First-principles data

Compound, Symmetry, System, experimental value, Functional, Cell volume per atom [A^3/atom]
ScIn3N4, P3m1, -, -, r2SCAN, 15.3
Mn₅Si₃, #193, +1% uniaxial strain parallel to [112̄0], unstrained Mn5Si3 (P63/mcm): volume = 12.38 Å³/atom (diffraction), MACE-MPA-0 (machine-learned potential), 11.8